ordered PbS0.8Se0.2(110) (space group I4/mmm), 5.9 Å thick film; DFT-r2SCAN; CBM depth below vacuum: 2.6 eV
Na3BN2 (space group P2_1/c), Si_B, 1 in every 4 substituted; PBE+D3(BJ) (remark: doubtful: it includes the strain energy of another functional's geometry); substitutional energy: 2.3 eV
α-cristobalite silicon dioxide(110), 10.5 Å thick film; HSE06@PBE; calculated electronic band gap: 4.4 eV [experiment: bulk SiO2 (quartz, P3121): band gap = 9.0 eV (approximate)]
BaZnPF (space group P4/nmm), (100) surface, 6.3 Å film; PET-MAD-S 1.6+D3(BJ) (machine-learned potential); E_surf: 0.9 J m⁻²
BN (boron nitride) (space group P-6m2), sheet, layer number N = 1; PBE0@PBE; calculated minimum vertical band gap: 6.824 eV [experiment: BN (hexagonal (h-BN), P63/mmc): smallest direct gap = 6.45 eV (film, doped, 300 K, photocurrent excitation spectroscopy)]
Ga2AlBN2As2 (space group Pm); PET-OMat-S (machine-learned potential); mixing enthalpy with respect to P3m1 GaAlNAs and P3m1 GaBNAs: 42.65 meV per atom
W4Al4BiSb3 (tungsten aluminum bismuth antimonide) (space group Imm2); DFT-PBE; Sb–neighbour distance averaged over the 10 closest atoms: 2.879 Å
NaSr3BiO6 (sodium strontium bismuth oxide) (space group R-3c); SevenNet-0+D3(BJ) (machine-learned potential); E_f: -2.3 eV atom⁻¹
intermetallic Au2AgSn3 (space group P-6m2); MACE-MPA-0 (machine-learned potential); C44: 16.54 GPa; maximum phonon frequency at Γ (simulation cell): 150.5 cm⁻¹; ν_H: 0.407; longitudinal wave velocity of the polycrystalline aggregate: 2.838 km s⁻¹; polycrystalline transverse sound velocity: 1.123 km s⁻¹; θ_D^el: 131.5 K
NbW2S6 (space group Cm); rVV10; calculated electronic band gap: 0.0 eV
intermetallic KZnBi (space group P4/nmm); DFT-r2SCAN; calculated highest occupied to lowest unoccupied eigenvalue gap: 0.000 eV
GeSiN2O (space group P21), (100) surface, 19.2 Å film; HSE06@PBE; CBM depth below vacuum: 3.3 eV
TaWSi4 (tantalum tungsten silicide) (space group Cmmm), (010) facet, 11.9 Å thick film; DFT-PBEsol; N(E) within ~0.2 eV of E_F: 0.434 states/eV per atom
TaNbO5 (space group P2/m), H substituting for O (site 2 of 6), 1 in 20; r2SCANh; calculated width of the largest electronic gap close to E_F: 3.311 eV; calculated highest occupied to lowest unoccupied eigenvalue gap: 0.799 eV; M_tot per cell: 1 μ_B; maximum site-projected spin moment: 0.131 μ_B
HfNb2Zr3C3N3(10-10) (space group P31m), 4.8 Å thick film; DFT-PBE; N(E) within ~0.2 eV of E_F: 0.567 states/eV per atom
RuO2 (space group P42/mnm); LAK; atomic volume: 11 Å³ per atom [experiment: volume = 10.46 Å³/atom (diffraction)]